Simulation summary

At the AM05 level, NiAl₂ (P3̄m1) ((0001) in-plane biaxial strain of +1.5%, no out-of-plane cell relaxation) shows a N(E) within ~0.2 eV of E_F of 0.433 states/eV per atom.
According to PET-MAD-S 1.6 (machine-learned potential), Sc₂TaNbRu₄Si₄ (Pm) (strained +2.25% in shear between [001] and [100]) has an E_strain of 1.972 meV atom⁻¹ and a shear stress σ_s of 1.835 GPa.
At the PBEsol level, ZrTi₃Si₄ (P2₁/m) shows a calculated VBM–CBM gap of 0.0 eV.
At the GLLB-SC level, Sc₂Ge₂S₅ (P3̄m1) shows a calculated VBM–CBM gap of 1.6 eV.
According to Tersoff (force field), zinc-blende SiC (biaxially strained by -0.5% in the (111) plane) has an E_strain of 0.970 meV atom⁻¹ and a half-trace of the in-plane stress tensor (compression negative) of -3.111 GPa.
At the PBE level, K2SrGeI6 (P4/mmm) (at 1.5 GPa) shows a lattice parameter a of 6.064 Å, a lattice constant c of 12.09 Å, a crystal density of 3.736 g cm⁻³, a mean nearest-neighbour (NN) spacing of 3.194 Å and an avg. NN distance at the K site (12 neighbors) of 4.287 Å.
At the PBE+D3(BJ) level, beta-LiAl (Fd-3m) (+3% uniaxial strain along [001], other dimensions held) (remark: without LO-TO splitting) shows a highest phonon wavenumber at q = 0 (without LO–TO splitting) of 384 cm⁻¹.
According to LDA, AlSc₆InN₈ (C2/m) has a conduction-band effective mass of 0.26 m0.
According to LDA, SnZnSe₂ (P6̄m2) has a calculated E_g (direct) of 0.951 eV.
At the r2SCAN level, In₄GaScN₆ (Cm) (at the lattice parameters of In₄GaAlN₆) shows a calculated E_g (direct) of 1.486 eV.
According to revTPSS, WVO4 (Cmmm) (remark: doubtful: it includes the strain energy of another functional's geometry) has a formation enthalpy of -2.1 eV per atom.
According to PBE+D3, AlB5P6 (Amm2) has a N(E) within ~0.4 eV of E_F of 0.046 states/eV per atom.
According to PBE+D3(BJ), Mo₃WSe₈ (Imm2) (biaxially strained by +2.4% in the (010) plane) has a volume per atom of 21 Å^3/atom.
At the PBEsol level, W₃MoO₁₂ (Amm2) (-2% [100] uniaxial strain) (remark: doubtful) shows a hole effective mass m_h* harmonically averaged over directions of 1.606 m0.
At the r2SCAN level, ZrWHfC₃ (P3m1) shows a N(E) within ~0.2 eV of E_F of 0.227 states/eV per atom.
At the PBE level, Pt₃NiS₄ (R3m) shows a N(E) within ~0.2 eV of E_F of 0.575 states/eV per atom.
At the r2SCAN level, B₃P₂As (I4̄m2) (+1% uniaxial deformation along [100], cell otherwise fixed) (remark: without LO-TO splitting) shows a highest phonon wavenumber at q = 0 (without LO–TO splitting) of 785 cm⁻¹.
According to PBEsol, SrCaO₂ (R3̄m) has a conduction-band effective mass of 0.54 m0.
According to PBE, Ti₄CN₃ (P4/mmm) (+2% uniaxial deformation along [001], cell otherwise fixed) has a N(E) within ~0.2 eV of E_F of 0.408 states/eV per atom, an E_strain of 6.211 meV atom⁻¹ and a tension-positive uniaxial stress of 9.885 GPa.
According to PBE, PtPd₂ (Cmmm) has an energy relative to the ordered I4/mmm structure of -5.150 meV atom⁻¹.
At the LAK level, Ta₂Nb₂AsP₃ (C2) shows a calculated VBM–CBM gap of 0.0 eV.
According to PBE, NaScFe2O4 (P4/mmm) has a N(E) within ~0.2 eV of E_F of 0.509 states/eV per atom, a spin polarization near E_F of -61.79 % and a maximum atom-resolved spin moment of 2.727 μ_B.
At the PBEsol level, macedonite (PbTiO₃) (remark: doubtful) shows a lattice constant c of 4.190 Å and a shortest Ti–neighbor distance in the first coordination shell of 1.776 Å. Experimentally, it has a = 3.899, c = 4.153 Å (tetragonal perovskite, 298 K).
At the PET-OMAD-S (machine-learned potential) level, TaNb₃Bi₄ (Pmm2) shows a formation enthalpy of 0.3 eV per atom.
At the PBE level, CsBiTi2O6 (P4/mmm) shows a calculated E_g (direct) of 1.969 eV.
According to optB88-vdW, ZrTaCSi (R3m) has a calculated VBM–CBM gap of 0.0 eV.
According to PBE, WMo7 (P2/m) (+1.6% biaxial strain in the (100) plane) has a maximum distance from Mo to its first-shell neighbors of 2.782 Å and an ε_⊥ (normal to the (100) plane) of -1.413 %.
According to PBE, SnGeSiN₄ (Pm) (strained +1.8% in shear between [010] and [001]) has a mean nearest-neighbour (NN) spacing of 1.817 Å, a shortest Si–neighbor distance in the first coordination shell of 1.716 Å and a maximum distance from Si to its first-shell neighbors of 1.825 Å.
According to PW91, cubic Fe₃O₄ has a magnetization M of 0.6 Bohr magnetons per atom. As measured, it has a saturation moment per atom of 0.583 μB (spinel, natural magnetite).
At the r2SCAN level, AgAl3 (C2/m) (started as C2/m) shows a N(E) within ~0.2 eV of E_F of 0.340 states/eV per atom and a ΔE relative to P1̄ of 0.00 meV atom⁻¹.
According to PBE, rhombohedral BaTiO3 (R3m) (+2.4% biaxial strain in the (0001) plane) has a volume per atom of 14 Å^3/atom. In the lab, unstrained BaTiO3 (R3m) shows a volume of 12.84 Å³/atom (diffraction).
At the PBEsol level, CdZn7S6Te2 (P3m1) (+1.5% biaxial strain in the (11-20) plane) shows a volume per atom of 22 Å^3/atom.